Simulation summary

CuTe (F-43m) | PET-MAD-S 1.6 (machine-learned potential) | cell volume per atom 24.9 Å³ per atom [experiment: CuTe (Pmmn): volume 21.37 Å³/atom (diffraction)]
WCoSi (Amm2), -1.6% uniaxial strain along [010] | PET-OMAD-S (machine-learned potential) | cell volume per atom 11.9 Å³ per atom
nickeline (NiAs) | r2SCAN+rVV10 | cell volume per atom 14.0 Å³ per atom [experiment: volume 14.07 Å³/atom (diffraction)]
TiIr2NbO8 (No. 65), at a pressure of 4 GPa | PET-OMAD-S (machine-learned potential) | cell volume per atom 10.7 Å³ per atom